Computed values

compound	symmetry	case	expt.	theory	result
CdHgTe2	R3m	neutral Te-on-Cd antisite, 28-atom cell	-	HSE	total spin moment per cell 0.003 μB; largest on-site spin moment 0.002 μB
WMoS$_{4}$	C2/m	nanosheet, 1-layer	bulk Mo0.5W0.5S2 (alloy, 2H, P63/mmc): smallest direct gap 1.94 eV (80 K, reflectance spectroscopy)	LDA	calculated direct band gap 1.786 eV